{"formula": "Fe5CoNi2", "sg": "Cmm2", "case": "(010) surface, 7.7 Å film", "xc": "DFT-PBEsol", "mean nearest-neighbour (NN) spacing [angstrom]": 2.391, "slab thickness between the outermost nuclei [angstrom]": 5.877, "minimum atomic pair distance r_min [angstrom]": 2.329}
{"formula": "rock-salt YBi", "sg": "Fm-3m", "case": "(001) surface, 9.5 Å film", "xc": "DFT-PBE", "work function φ [eV]": 3.8}
{"formula": "ordered Cd0.5Zn0.5Se0.5Te0.5", "sg": "R3m, #160", "case": "chlorine-for-selenium substitution, on 1 of 7 sublattice sites", "xc": "DFT-PBE", "lattice constant a [angstrom]": 4.406, "cell parameter along the c axis [angstrom]": 21.51, "average distance from the dopant site to its 4 nearest neighbors [angstrom]": 2.792, "relative change in volume per atom [%]": 1.731}
{"formula": "LiI (lithium iodide)", "sg": "Fm-3m, #225", "case": "(110)-oriented surface, slab thickness = 6.4 Å", "measured": "LiI (Fm-3m): ionisation energy = 7.3 eV (photoemission threshold)", "xc": "DFT (r2SCAN)", "valence band maximum below the vacuum level [eV]": 5.8}
{"formula": "YAlO3", "sg": "R32", "measured": "YAlO3 (perovskite, Pnma): density = 5.35 g/cm³ (from unit-cell volume)", "xc": "DFT-PBEsol", "density [g/cm³]": 4.807, "mean nearest-neighbour (NN) spacing [angstrom]": 2.008, "lattice constant a [angstrom]": 5.336, "cell parameter along the c axis [angstrom]": 13.78, "Y–neighbour distance averaged over the 6 closest atoms [angstrom]": 2.257}
{"formula": "In2Ga3AlAs6", "sg": "Pm, #6", "case": "germanium-for-gallium substitution (site 1 of 3), on 1 of 6 sublattice sites", "xc": "PET-OMat-S (machine-learned potential)", "ΔE_sub [eV]": 0.9}
{"formula": "Zr3Si3N8", "sg": "R3, #146", "case": "neutral nitrogen monovacancy (next to 3 Si), 28-atom simulation cell", "xc": "DFT (r2SCAN)", "average outward movement of the atoms coordinating the defect site [angstrom]": 0.055, "maximum displacement of a host atom from its unrelaxed position [angstrom]": 0.157}
{"formula": "InGa2P2As", "sg": "Cm, #8", "case": "(010)-oriented surface, slab thickness = 8.0 Å", "xc": "vdW-DF", "CBM depth below vacuum [eV]": 3.9}
{"formula": "Hf2TiVO8", "sg": "P-1, #2", "xc": "SevenNet-l3i5 (machine-learned potential)", "bulk modulus K [GPa]": 215}
{"formula": "AuCu3OS", "sg": "R3m, #160", "xc": "optB88-vdW", "calculated electronic band gap [eV]": 1.1}
{"formula": "ordered In0.5Ga0.5Sb0.5As0.5", "sg": "R3m, #160", "case": "(11-20)-oriented surface, slab thickness = 10.8 Å", "xc": "vdW-DF2", "remark": "doubtful: it includes the strain energy of another functional's geometry", "surface energy per unit area [J/m^2]": 0.4}
{"formula": "Ni2ZnGa", "sg": "P4/mmm, #123", "xc": "DFT-PBEsol", "C13 [GPa]": 169.5, "C33 [GPa]": 176.0, "C44 [GPa]": 111.6, "polycrystalline Poisson's ratio ν (Hill average)": 0.394}
{"formula": "PdNb2S3Se3", "case": "neutral selenium monovacancy (site 1 of 3) in a sheet, relative to the pure elements, supercell of 27 atoms", "xc": "PET-OMat-S (machine-learned potential)", "energy of formation [eV]": 1.7}
{"formula": "MnCrIr6Si8", "sg": "R3, #146", "xc": "DFT-PBEsol", "enthalpy of formation [eV atom⁻¹]": -0.5}
{"formula": "Na4IrO4", "sg": "I4/m", "xc": "DFT-PBE", "remark": "doubtful: the cell isn't fully relaxed", "atomic volume [Å3/atom]": 14}
{"formula": "hexagonal diamond elemental tin", "case": "(0001)-oriented surface, 18.9 Å slab, dangling bonds saturated with H", "xc": "DFT-PBEsol", "surface energy γ relative to the bulk crystal and gas-phase H2 [J/m^2]": 0.386}
{"formula": "rutile-type ruthenium oxide", "case": "(001)-oriented surface, slab thickness = 6.2 Å", "xc": "DFT-PBEsol", "surface energy per unit area [J/m^2]": 2.0}
{"formula": "Pt3S2Se4", "sg": "P3m1, #156", "case": "antimony-for-sulfur substitution (site 1 of 2), on 1 of 8 sublattice sites", "xc": "DFT-PBEsol", "remark": "doubtful: it includes the strain energy of another functional's geometry", "ΔE_sub [eV]": 0.0}
{"formula": "dhcp cobalt metal", "measured": "Co (Fm-3m): volume = 11.13 Å³/atom (diffraction)", "xc": "EAM (force field)", "atomic volume [Å3/atom]": 11}
{"formula": "Ta3Nb3C5N", "sg": "Pm", "xc": "DFT (r2SCAN)", "N–neighbour distance averaged over the 5 closest atoms [angstrom]": 2.193, "C–neighbour distance averaged over the 5 closest atoms [angstrom]": 2.187}
{"formula": "SnSSe", "sg": "P21/m, #11", "case": "freestanding sheet, N = 2 layers", "xc": "PBE+D3(BJ)", "mean nearest-neighbour (NN) spacing [angstrom]": 2.628, "thickness d from the bottommost to the topmost atom [angstrom]": 9.193, "mean interlayer d-spacing [angstrom]": 5.962}
{"formula": "ordered In0.5Al0.5Sb", "sg": "P3m1, #156", "case": "neutral indium monovacancy (site 1 of 3), relative to the pure elements, supercell of 36 atoms", "xc": "DFT-PBE", "remark": "doubtful: it includes the strain energy of another functional's geometry", "energy of formation [eV]": 1.3}
{"formula": "Si3GeSn2", "sg": "Imm2", "case": "(100) surface, 6.2 Å film, hydrogen-capped", "xc": "DFT-PBE", "CBM depth below vacuum [eV]": 3.4}
{"formula": "Bi2Sb4Se3Te6", "case": "Sn substituting for Sb (site 1 of 2) in a sheet, 12.5% Sn", "xc": "AM05", "calculated max. energy gap near E_F [eV]": 0.459, "calculated HOMO-LUMO energy gap ΔE_HL [eV]": 0.000}